First-principles data

compound, space group, system, functional, cell volume per atom [A^3/atom], lab value
hcp technetium, -, under 5 GPa, DFT (PBE), 14, Tc (P63/mmc) at ambient pressure: volume = 14.30 Å³/atom (diffraction)
orthorhombic ZnMg7S8, No. 65, -, DFT (PBEsol), 17, -
orthorhombic ZnNaHBr2, No. 47, under 5 GPa, DFT (PBE), 18, -
orthorhombic Mn2Cu3AgF12, No. 65, -, PBE+U, 13, -